Calculated properties

[r2SCAN+rVV10] C9H13NOS2 [No. 11]: elastic constant (C11) = 27.9 GPa, elastic constant (C12) = 5.3 GPa, elastic constant (C13) = 6.7 GPa, elastic constant (C22) = 19.5 GPa, elastic constant (C23) = 8.1 GPa, elastic constant (C33) = 17.8 GPa
[r²SCAN] Ni4LuAs2 [No. 136]: elastic constant (C11) = 225 GPa, elastic constant (C12) = 126 GPa, elastic constant (C13) = 132 GPa, elastic constant (C33) = 269 GPa, elastic constant (C44) = 79.0 GPa, elastic constant (C66) = 78.9 GPa
[r²SCAN] Al7Pd4Y3 [No. 12]: elastic constant (C44) = 67.9 GPa, elastic constant (C55) = 33.8 GPa, elastic constant (C66) = 41.7 GPa, elastic constant (C15) = -2.7 GPa, elastic constant (C25) = -8.2 GPa, elastic constant (C35) = 6.2 GPa
[r²SCAN] NbRu5 [Cmmm]: elastic constant (C11) = 432 GPa, elastic constant (C12) = 216 GPa, elastic constant (C13) = 241 GPa, elastic constant (C22) = 421 GPa, elastic constant (C23) = 225 GPa, elastic constant (C33) = 423 GPa
[r²SCAN] YAu6Ga [C2/m]: elastic constant (C11) = 182 GPa, elastic constant (C12) = 113 GPa, elastic constant (C13) = 92.9 GPa, elastic constant (C22) = 135 GPa, elastic constant (C23) = 108 GPa, elastic constant (C33) = 129 GPa
[r2SCAN+U] SnCoTeO6 [No. 163]: elastic constant (C11) = 298 GPa, elastic constant (C12) = 153 GPa, elastic constant (C13) = 74.6 GPa, elastic constant (C33) = 162 GPa, elastic constant (C44) = 52.3 GPa, elastic constant (C15) = -11.8 GPa
[r2SCAN+rVV10] rock-salt PbTe: elastic constant (C11) = 125 GPa, elastic constant (C12) = 4.7 GPa, elastic constant (C44) = 15.3 GPa [measured: C11 107.95 GPa (altaite, 298 K), C12 4.38 GPa (10 K, measured by Houston et al.), C44 13.43 GPa (single crystal, 303.2 K)]
[r²SCAN] GaCs2H3P4O14 [No. 14]: elastic constant (C46) = 2.5 GPa
[r²SCAN] Sn2Ca5Sb [No. 140]: elastic constant (C11) = 82.9 GPa, elastic constant (C12) = 19.0 GPa, elastic constant (C13) = 22.1 GPa, elastic constant (C33) = 49.8 GPa, elastic constant (C44) = 29.2 GPa, elastic constant (C66) = 34.8 GPa
[r²SCAN] BiLuO4 [No. 13]: elastic constant (C44) = 34.7 GPa, elastic constant (C55) = 7.1 GPa, elastic constant (C66) = 22.8 GPa, elastic constant (C15) = 18.6 GPa, elastic constant (C25) = 15.4 GPa, elastic constant (C35) = -5.8 GPa
[r²SCAN] Al3Pt2MgCa2 [No. 8]: elastic constant (C46) = 3.7 GPa
[r2SCAN+rVV10] Nb6EuCs2Br18 [No. 148]: elastic constant (C15) = -5.2 GPa
[r²SCAN] Zn12Lu [No. 139]: elastic constant (C11) = 199 GPa, elastic constant (C12) = 39.3 GPa, elastic constant (C13) = 61.7 GPa, elastic constant (C33) = 151 GPa, elastic constant (C44) = 64.8 GPa, elastic constant (C66) = 50.7 GPa
[r2SCAN+U] VO2 [No. 87]: elastic constant (C16) = 5.1 GPa
[r²SCAN] W3V3B8 [No. 25]: elastic constant (C44) = 242 GPa, elastic constant (C55) = 247 GPa, elastic constant (C66) = 258 GPa
[r²SCAN] Ag5OF5 [No. 12]: elastic constant (C44) = 2.4 GPa, elastic constant (C55) = 16.6 GPa, elastic constant (C66) = 2.1 GPa, elastic constant (C15) = -10.5 GPa, elastic constant (C25) = 1.4 GPa, elastic constant (C35) = 0.8 GPa